Simulation summary

crystal	symmetry	case	method	remark	result	observed
copper thallium selenide (CuTlSe2)	#122	-	SCAN	-	average volume per atom 25.4 Å3/atom	volume = 24.81 Å³/atom (diffraction)
yttrium tantalum oxide (YTaO4)	#115	-	PBEsol	-	calculated smallest direct gap 2.790 eV	YTaO4 (C2/c): band gap = 5.0 eV (transmittance)
W4S5Se3	P3m1	-1% biaxial strain in the (0001) plane	PBE+D3(BJ)	-	CBM effective mass 0.59 m_0	-
SnGeSb4Te8	-	sheet, +4% biaxial strain in its plane	HSE06	-	calculated smallest direct gap 0.908 eV	-
HfGeTi2O8	Pmm2	+2.25% shear strain between [010] and [001]	r²SCAN0	-	calculated energy gap 4.97 eV	-
ordered Ta0.5Nb0.5Si	#166	-	revPBE	-	calculated energy gap 0.00 eV	-
IrCo2Ni intermetallic	#123	P = 4 GPa	PBE	without LO-TO splitting	maximum zone-center phonon frequency (no LO-TO splitting) 248 cm-1	-
GaAlNAs	#187	-	SevenNet-0 (machine-learned potential)	doubtful: it relaxed to a cell whose proportions differ from the given one's by over 8%	E_form 0.21 eV per atom	-
AuPO2	R-3m	-	PBE	-	mass density 8.034 g/cm³; average nearest-neighbor distance 2.096 Å; cell length a 3.132 Å; c 18.97 Å; mean distance between the phosphorus site and the 6 closest atoms 2.100 Å	-
CsCl-type CsBr	#221	-	r²SCAN+D3(BJ)	-	calculated energy gap 5.28 eV	band gap = 7.3 eV
ordered Ta0.5Nb0.5N	#44	-	PBE	-	average volume per atom 10.9 Å3/atom	-
ordered Cd0.5Hg0.5Se	#156	ε_[1-100] = +0.75%, uniaxial	PET-OMat-S (machine-learned potential)	without LO-TO splitting	maximum zone-center phonon frequency (no LO-TO splitting) 168 cm-1	-
alpha-NiS	#194	-	PBEsol	-	electronic DOS in a window of about ±0.2 eV centered on the Fermi energy 0.622 states/eV per atom; mean Fermi velocity ⟨v_F⟩ 3.547 10⁵ m/s	-
ordered MgPbAs1.5P0.5	#160	-	r2SCAN	-	average volume per atom 28.5 Å3/atom	-
YFe2 intermetallic	#194	-	SevenNet-l3i5 (machine-learned potential)	-	average volume per atom 16.3 Å3/atom	-
MnRhNiSn intermetallic	#216	-	PBEsol	-	average volume per atom 14.2 Å3/atom	-
NaCl-type LiI	-	biaxial ε_∥ = -2%, (001) plane	PBEsol	without LO-TO splitting	maximum zone-center phonon frequency (no LO-TO splitting) 200 cm-1	LiI (Fm-3m): highest zone-centre phonon = 144 cm⁻¹ (film, far-infrared transmission)
cubic AlAs	-	under +1.5% shear between [001] and [110]	mBJ	-	directionally averaged hole effective mass (harmonic mean) 0.328 m_0	-
lanthanum gallium manganese oxide (La3Ga5MnO14)	#150	-	PBE+U	-	maximum local spin moment 3.140 μ_B	-
rock-salt SnSe	Fm-3m	-	PW91	-	average volume per atom 28.5 Å3/atom	volume = 27.27 Å³/atom (diffraction)
Y4Bi3Sb	Pm-3m	+1.5% shear strain between [110] and [001]	LDA	-	strain energy E_s -0.042 meV atom⁻¹; shear stress 0.116 GPa	-
strontium titanium oxide (SrTiO3)	#74	ε_[100] = -1.5%, uniaxial	rigid-ion Morse (force field)	doubtful	strain energy E_s 2.244 meV atom⁻¹; longitudinal stress in uniaxial tension (+) or compression (−) -3.997 GPa	-
magnesium zinc oxide (Mg2ZnO3)	#12	-	HSE06@PBE	-	calculated energy gap 5.01 eV	-
hexagonal CdS	-	-	PBE	-	average volume per atom 26.6 Å3/atom	volume = 25.12 Å³/atom (diffraction)